Simulation summary

PET-OMAD-S (machine-learned potential) gives Ga2In3BAsSb5 [Pmm2] a speed of sound (longitudinal, polycrystalline) of 3.782 km/s, a polycrystalline shear wave velocity of 2.024 km/s and a Debye temperature from elastic wave velocities of 220.9 K.
PBEsol gives HfZrMo4O16 [C2] (remark: doubtful) a hole eff. mass (directional harmonic avg.) of 2.082 m₀.
PBEsol predicts that the (10-10) surface of Sc6MoAs2 [P-62m] (18.8 Å film) has an E_surf of 1.12 J/m2.
r2SCAN gives Ti2NbPd8 [C2/m] a cell volume per atom of 15.2 A^3/atom.
SevenNet-l3i5 (machine-learned potential) predicts that scandium orthoniobate (ScNbO4) [I41/a] has a stiffness matrix element C11 of 290.0 GPa, a stiffness matrix element C12 of 136.0 GPa, a stiffness matrix element C13 of 70.09 GPa, a stiffness matrix element C33 of 194.2 GPa, a stiffness matrix element C44 of 11.67 GPa and a highest zone-center phonon frequency of the computed cell of 751.7 cm-1.
HSE06 gives a (101)-oriented surface of HfTa2Ge2 [P4/mbm] (12.5-Å-thick slab) (remark: doubtful: it includes the strain energy of another functional's geometry) an E_surf of 2.46 J/m2.
PET-OMAD-S (machine-learned potential) gives Pb substituting for Ta in TaNbW4 [P-3m1] (1 in 6) a substitution energy E_sub of 2.99 eV.
r2SCAN predicts that Ta8RuAlC6 [P-6m2] has an a-axis length of 3.116 Å and a c-axis lattice parameter of 23.99 Å.
LDA predicts that a (100)-oriented surface of TiGeO4 [I-4m2] (5.6-Å-thick slab) has a VBM depth below vacuum of 6.96 eV.
r2SCAN predicts that Rb substituting for K in K2NaZnF6 [I4/m] (1 in 6) (remark: doubtful) has a DOS within ~0.4 eV of E_F of 0.531 states/eV per atom.
r2SCAN gives Ba7YAu2Ga2 [Cm] (pair in the middle configuration) a DOS within ~0.4 eV of E_F of 0.874 states/eV per atom and a pair interaction energy E_int (negative values indicate attraction) of 0.193 eV.
HISS+SOC gives a (11-20)-oriented surface of HgBiAs [P3m1] (10.2-Å-thick slab) (remark: doubtful: this k-mesh is coarse for a metal) a VBM depth below vacuum of 4.58 eV.
MACE-MPA-0 (machine-learned potential) predicts that CoAsTe [P213] (remark: without LO-TO splitting) has a highest optical phonon frequency at Γ of 233 cm-1.
PBEsol gives a neutral Al vacancy (site 1 of 2) in Al4ZrTiO10 [Amm2] (48-atom cell, from the pure elements) a formation enthalpy of 12.44 eV.
BEEF-vdW gives a neutral V_Zr center (site 2 of 2) in Zr2TiMoC4 [R3m] (supercell size: 32 atoms) a DOS within ~0.4 eV of E_F of 0.366 states/eV per atom.
HSE06 predicts that MgSc5Ni6 [Immm] has a DOS within ~0.4 eV of E_F of 0.499 states/eV per atom.
PBEsol predicts that a (11-20)-oriented surface of Zr2Ti2CN3 [R3m] (4.7-Å-thick slab) has a DOS within ~0.2 eV of E_F of 0.402 states/eV per atom.
MACE-MPA-0 (machine-learned potential) predicts that IrIn2BiO8 [Cmmm] (remark: not the ground state) has an enthalpy of formation of -1.28 eV per atom.
HSE06 gives rhombohedral lanthanum gallium oxide [R-3c] a cell volume per atom of 11.7 A^3/atom. In the lab, it shows a volume of 11.91 Å³/atom (diffraction).
HSE06 gives a (11-20)-oriented surface of FrZnBi [P-6m2] (7.0-Å-thick slab) a calculated E_g (direct) of 1.155 eV.
PBEsol gives Cs2RuF2IBr3 [Fmm2] a highest spin moment of any atom of 1.514 μB.
PBEsol predicts that a (10-10)-oriented surface of BaTiBi3 [P63/mmc] (13.0-Å-thick slab) has an E_surf of 0.33 J/m2.
HSE06 predicts that Bi3SbGa2Te9 [Cm] has a calculated energy gap of 0.56 eV.
DD-PBE0 gives Cu substituting for Sn in 1T-SnSe2 [P-3m1] (1 in 9) a total magnetization of the cell of 1 μB and a highest spin moment of any atom of 0.187 μB.